DFT results

- MnO$_{3}$Sb (space group #160): PBEsol volume per atom 12 A^3/atom
- intermetallic ZrCoAuIn (space group #99): PBE volumetric mass density 10.55 g/cm³, average nearest-neighbour interatomic distance 2.788 Å, lattice parameter a 3.283 Å, c-axis lattice parameter 6.742 Å, average Co-site bond length (9 nearest neighbors) 2.813 Å
- MnTiO4 (space group Cmmm), +1.6% biaxial strain in the (100) plane: LDA volume per atom 10 A^3/atom
- Cd2BiBr (space group P3m1): SevenNet-0 (machine-learned potential) compression modulus 34 GPa
- mercury zinc sulfide HgZnS$_{2}$ (space group #186): PBE (remark: doubtful) ΔH$_{f}$ -0.4 eV/atom
- sodium chromium selenide NaCrSe$_{2}$ (space group #166), +1% isotropic strain within the (0001) plane: mBJ magnetization M 0.8 Bohr magnetons per atom; vs lab value: unstrained NaCrSe2 (R-3m): saturation moment per atom = 0.75 μB (single crystal, in a saturating field, 2 K, SQUID magnetometry)
- intermetallic WMo (space group #65), uniaxial [001] strain of -1.6%: PBE (remark: without LO-TO splitting) highest optical phonon frequency at Γ 252 cm-1
- magnesium copper oxide MgCu$_{2}$O$_{3}$ (space group #156): PBEsol volume per atom 11 A^3/atom; vs lab value: MgCu2O3 (Pmmn): volume = 9.94 Å³/atom (diffraction)